Computed values

Q: What does mBJ give for Al₂InNP₂ (space group I-4m2) (-1.5% axial strain in the [001] direction)?
A: The theoretical band gap is 1.19 eV.

Q: What does HISS give for YSc4InN6 (space group Pmmm)?
A: The theoretical band gap is 1.99 eV.

Q: What does LDA give for Lu₂NS (space group R3m) (cell parameters taken from Sc₂NS)?
A: The theoretical band gap is 0.00 eV.

Q: What does mBEEF give for NiW (space group Cmcm)?
A: The theoretical band gap is 0.00 eV.

Task: estimate the HSE06 result for Be2SSe (space group I-42d).
Answer: theoretical band gap 3.72 eV

Q: What does LDA give for Co₃Ir₃CrV (space group P-6m2)?
A: The theoretical band gap is 0.00 eV.

Task: estimate the PBEsol result for Cd₄Se₂STe (space group Pm).
Answer: theoretical band gap 0.23 eV

Q: What does HSE06 give for Al₂InP₃ (space group Imm2) (external pressure of 3 GPa)?
A: The theoretical band gap is 2.17 eV.

Q: What does HLE17 give for Ag₂S₃ (space group Fdd2)?
A: The theoretical band gap is 1.86 eV.

Q: What does PBEsol give for Y2SnSe (space group R-3m)?
A: The theoretical band gap is 0.00 eV.

Q: What does r2SCAN+D3(BJ) give for clinopyroxene MgGeO3 (space group C2/c)?
A: The theoretical band gap is 3.44 eV.
Measurements on MgGeO3 (Pbca) find an optical gap of 5.68 eV (polycrystal, 295 K, diffuse reflectance).

Task: estimate the HSE03 result for CaLiAs (space group P4/nmm).
Answer: theoretical band gap 1.61 eV

Q: What does SCAN give for NiIrZrSi₂ (space group I-4m2)?
A: The theoretical band gap is 0.00 eV.

Task: estimate the HSE06 result for Al₂CuRu₃ (space group P3m1) (cell parameters taken from Ag₃CuAl₂).
Answer: theoretical band gap 0.00 eV

Task: estimate the HSE06 result for 2H-MoTe2 (space group P63/mmc) (-0.5% uniaxial strain along [1-100]).
Answer: theoretical band gap 1.20 eV
Measurements on unstrained MoTe2 (2H, P63/mmc) find a band gap of 0.88 eV (300 K, infrared measurement at ambient conditions).

Q: What does r2SCAN-L give for molybdenum(VI) sulfide (MoS₃) (space group Imma) (+2% biaxial strain parallel to (001))?
A: The theoretical band gap is 0.00 eV.